Simulation summary

Ti2AlC MAX phase in P63/mmc
functional: PET-OMAD-S (machine-learned potential)
volume: 13.6 A^3/atom

BaCaZnBi2 in Cmc21, +1% biaxial strain in the (001) plane
functional: vdW-DF3-opt2
volume: 32.9 A^3/atom

tetragonal Cs2CdCl2Br2 in I4/mmm, No. 139
functional: r²SCAN-L
volume: 35.5 A^3/atom

Sc7Ti in P-6m2
functional: DFT (LDA)
volume: 21.5 A^3/atom

tetragonal MgHg4STe4 in I-4m2, No. 119
functional: DFT (LDA)
volume: 31.6 A^3/atom

cubic RuNi3Si8 in Pm-3m, No. 221, (001)-plane biaxial strain: +2.4%
functional: GFN1-xTB (tight binding)
volume: 15.3 A^3/atom

monoclinic Ac4N2S3 in C2/m, No. 12
functional: DFT-HSE06
volume: 28.0 A^3/atom

tetragonal Pb5SSe3Te in I4mm, No. 107, uniaxially strained by -1.5% along [001]
functional: DFT-PBEsol
volume: 28.7 A^3/atom

trigonal Mg2ZnAs2 in P3m1, No. 156
functional: PET-MAD-S 1.6 (machine-learned potential)
volume: 20.1 A^3/atom

Lu2S2Se in Immm
functional: DFT-PBEsol
volume: 24.8 A^3/atom

orthorhombic GaAlN2 in Pmmn, No. 59, under an applied pressure of 2 GPa
functional: DFT (LDA)
volume: 8.7 A^3/atom

monoclinic Cd3SSeTe in Cm, No. 8
functional: DFT-PBEsol
volume: 28.7 A^3/atom

orthorhombic MnFe3Al2 in Cmmm, No. 65
functional: DFT-PBEsol
volume: 11.0 A^3/atom

rhombohedral TiZr4 in R-3m, No. 166
functional: DFT-r2SCAN
volume: 21.8 A^3/atom

trigonal TiTaGaC in P-3m1, No. 164, (0001)-plane biaxial strain: -1.5%
functional: HISS
volume: 13.4 A^3/atom

HgLaScCd in F-43m
functional: DFT (LDA)
volume: 24.3 A^3/atom

tetragonal perovskite strontium zirconate
functional: DFT-r2SCAN
volume: 13.9 A^3/atom
expt.: SrZrO3 (Pnma): volume = 13.79 Å³/atom (diffraction)

CaSn2Te3 in Immm
functional: DFT-HSE06
volume: 32.5 A^3/atom

rhombohedral In2Al3P2Sb3 in R3m, No. 160
functional: HSEsol
volume: 27.1 A^3/atom

hexagonal Ti2Te in P63/mmc, No. 194
functional: DFT-PBEsol
volume: 19.4 A^3/atom

triclinic CoNbVO6 in P1, No. 1
functional: SevenNet-l3i5 (machine-learned potential)
volume: 12.2 A^3/atom

cubic YbNi4Au in F-43m, No. 216
functional: BEEF-vdW
volume: 14.1 A^3/atom

layered lithium niobite, uniaxially strained by -3% along [11-20]
functional: DFT-PBEsol
volume: 9.2 A^3/atom
expt.: unstrained LiNbO2 (P63/mmc): volume = 9.66 Å³/atom (diffraction)

orthorhombic Y2InGe in Amm2, No. 38
functional: DFT-PBEsol
volume: 24.6 A^3/atom

trigonal MgZn5O6 in P-3m1, No. 164
functional: rigid-ion Morse (force field)
volume: 9.1 A^3/atom

rhombohedral In3Ga2As5 in R3m, No. 160, (0001)-plane biaxial strain: -1.5%
functional: DFT (LDA)
volume: 24.9 A^3/atom

rhombohedral HgGa4P4Te in R3m, No. 160, (0001)-plane biaxial strain: -3.6%
functional: r²SCAN+rVV10
volume: 21.2 A^3/atom

In5As2Sb3 in Imm2
functional: GAM
volume: 35.4 A^3/atom

orthorhombic Mo2TiSi3 in Amm2, No. 38, uniaxially strained by +0.75% along [010]
functional: MACE-MPA-0 (machine-learned potential)
volume: 14.2 A^3/atom

tetragonal TiSiO4 (titanium orthosilicate) in I-4, No. 82, (001)-plane biaxial strain: -1.5%
functional: MS-B86bl
volume: 20.4 A^3/atom

orthorhombic MnCoPtNi in Pmmm, No. 47, (001)-plane biaxial strain: +0.75%
functional: MACE-MPA-0 (machine-learned potential)
volume: 13.0 A^3/atom

In5GaP6 in C222
functional: r²SCAN+D3(BJ)
volume: 24.4 A^3/atom